First-principles data

## Sc2ZrNbGe2 (space group P-4m2)
LAK results
formation energy: -0.65 eV/atom

## CaHg2Sb2 (space group P-3m1, #164)
LDA (VWN) results
density of states within about 0.2 eV of the Fermi level: 0.160 states/eV per atom

## ScTiMn4 (space group F-43m, #216), (111) plane strained biaxially by -3%, remaining dimensions unchanged
r²SCAN results
remark: doubtful
density of states within about 0.2 eV of the Fermi level: 0.683 states/eV per atom
spin polarisation near the Fermi level: 55.09 %
largest spin moment on one atom: 1.931 μB
energy relative to the unstrained cell: 28.59 meV/atom
mean in-plane stress, positive in tension: -11.53 GPa

## cinnabar (HgS) (space group P3_221, #154), +1% isotropic strain within the (0001) plane
PBEsol+D3(BJ) results
theoretical smallest direct gap: 1.444 eV
lab value: unstrained HgS (red HgS, P3121): band gap = 2.1 eV

## In5PSb4 (space group I-4)
HSE06 results
theoretical band gap: 0.44 eV

## CaZrO3 (space group Cmcm)
MACE-MPA-0 (machine-learned potential) results
volume: 13.1 Å³/atom
lab value: CaZrO3 (Pm-3m): volume = 12.99 Å³/atom (diffraction)

## Zr5Zn (space group P-62m)
PBEsol results
density of states within about 0.2 eV of the Fermi level: 0.975 states/eV per atom
shear modulus (Hill average): 42.12 GPa
Young's modulus (Hill average): 110.5 GPa
elastic constant C11: 151.2 GPa
elastic constant C12: 61.63 GPa
elastic constant C13: 70.97 GPa

## WRuNi2 (space group I-4m2, #119)
PBEsol results
remark: without LO-TO splitting
highest zone-center phonon frequency: 244 cm-1

## ordered InAs0.25P0.75 (space group Cm, #8)
PBEsol results
formation energy: -0.20 eV/atom

## Y4Hf3ZrPb4 (space group C2/m, #12), using the Y4Hf3ZrSb4 cell parameters
r²SCAN results
mean distance to the nearest neighbour: 3.059 Å
mean distance from the Pb site to its 9 nearest neighbours: 3.096 Å

## ordered Si0.5Sn0.25Ge0.25 (space group Cc, #9), +1% strain applied along the [001] axis
HSE06 results
theoretical smallest direct gap: 1.073 eV
energy relative to the unstrained cell: 0.977 meV/atom
uniaxial stress, positive in tension: 1.307 GPa

## GeSi2 (space group I-4m2), +2.4% uniaxial strain along [001]
LDA results
volume: 20.7 Å³/atom

## Cd2Al2Se5 (space group P-3m1)
HSE12s results
theoretical band gap: 1.43 eV

## Hf5TiSn2 (space group I4/mmm)
GAM results
volume: 21.2 Å³/atom

## Na3In2GaO6 (space group C2/m, #12)
SevenNet-l3i5 (machine-learned potential) results
volume: 12.5 Å³/atom

## ZnAl5 (space group P-1, #2)
PBEsol results
lowest optical phonon at the zone centre (negative if imaginary): 86.95 cm⁻¹

## orthorhombic InS
PBEsol+D3(BJ) results
theoretical smallest direct gap: 1.531 eV
lab value: smallest direct gap = 2.58 eV (orthorhombic, single crystal, 10 K, optical absorption)

## D022 VAl3 (space group I4/mmm, #139), under +2.25% shear between [100] and [001]
TM results
density of states within about 0.2 eV of the Fermi level: 0.235 states/eV per atom
mean Fermi velocity: 1.995 10⁵ m/s
energy relative to the unstrained cell: 2.797 meV/atom
shear stress: 2.446 GPa

## Al6P5As (space group C222, #21), under 3 GPa pressure
PBEsol results
lowest optical phonon at the zone centre (negative if imaginary): 101.5 cm⁻¹
mean lattice thermal conductivity at 300 K: 38.13 W/(m K)
mean lattice thermal conductivity at 300 K with a single isotope of each element: 38.13 W/(m K)

## Al3Au2Zn (space group P4/mmm, #123)
r²SCAN results
formation energy: -0.16 eV/atom

## AsSI (space group C2/m, #12)
HSE06+D3(BJ) results
theoretical band gap: 1.74 eV

## ordered VI0.75Br1.25 (space group Cm, #8)
DD-r²SCANH results
remark: not the ground state
theoretical band gap: 4.17 eV

## ordered Al0.25In0.75P (space group P-43m, #215), -1% strain applied along the [111] axis
r²SCAN results
lattice constant a: 5.783 Å
density: 4.253 g/cm³
mean distance to the nearest neighbour: 2.444 Å
shortest distance from In to its first shell of neighbours: 2.538 Å
longest distance from In to its first shell of neighbours: 2.547 Å
mean transverse strain: 0.228 %

## RbLuTe2 (space group R-3m, #166)
HSE12s results
theoretical smallest direct gap: 2.960 eV

## L12 TiNi3 (space group Pm-3m, #221)
HSE12s results
lowest optical phonon at the zone centre (negative if imaginary): 182.2 cm⁻¹

## A15 Mo3Al (space group Pm-3n)
MACE-MPA-0 (machine-learned potential) results
volume: 15.3 Å³/atom

## SrPtZnAl2 (space group I4mm)
PBEsol results
lowest optical phonon at the zone centre (negative if imaginary): 91.68 cm⁻¹

## CuAgAl2Br8 (space group C2, #5)
r²SCAN results
mean distance from Cu to its 4 nearest neighbours: 2.462 Å
mean distance from Ag to its 4 nearest neighbours: 2.700 Å

## HfZr5Rh4Cu2 (space group I4mm, #107), +1.5% isotropic strain within the (110) plane
r²SCAN+SOC results
volume: 17.6 Å³/atom

## In2Al3P4Sb (space group Cm, #8)
GW (G0W0@HSE06) results
theoretical band gap: 2.00 eV

## MgMn3STe3 (space group C2)
HSE06 results
net magnetic moment: 0.00 μB/atom

## Ba2LaTaO6 (space group R-3, #148), +0.8% strain applied along the [1-100] axis
MACE-MPA-0 (machine-learned potential) results
volume: 16.6 Å³/atom